Simulation summary

## hexagonal gallium monosulfide
r2SCAN+rVV10 results
energy of formation: -0.77 eV per atom
measured: formation enthalpy = -210 kJ/mol (298 K)

## ordered Mg0.5Cd0.5Te in Pmn21, #31, substitutional aluminum on the magnesium site
HSE06 results
transition level above valence band (+1/0): 2.32 eV
transition level below conduction band (+1/0): 0.03 eV
transition level above valence band (0/-1): 2.34 eV
transition level below conduction band (0/-1): 0.01 eV

## ZrP2S8 in P-4n2, #118, (001) face, terminated by a half-occupied layer of S, with P beneath, from the bulk band edges
HSE06 results
ionization potential: 6.50 eV

## ordered ZnSe0.5S0.5 in P-4m2, #115
r2SCAN results
calculated band gap: 2.16 eV

## AGS (AgGaS2) in Pna21, #33, (100) face, S-terminated, with Ag beneath
r2SCAN results
outer atoms move out from slab middle (S): 0.28 Å

## CeRu4P12 in Im-3, #204, (100) face, terminated by 4 P, with 4 Ru beneath and, on the other side, CeP4-terminated, with 4 P beneath
r2SCAN results
mean surface energy: 1.40 J/m²
mean tensile surface stress averaged over directions: 0.1 N/m

## C6H6NO6PZn in P21/m, #11
r2SCAN+rVV10 results
exfoliation energy: 26.2 meV/Å²
exfoliation energy: 37 meV/atom
exfoliation energy without relaxing the layer: 31.9 meV/Å²
layer ionisation energy: 5.86 eV

## Hf2ZrN4 in Cmcm, #63, (130) face, N-terminated, with Zr beneath, from the bulk band edges
r2SCAN results
ionization potential: 4.09 eV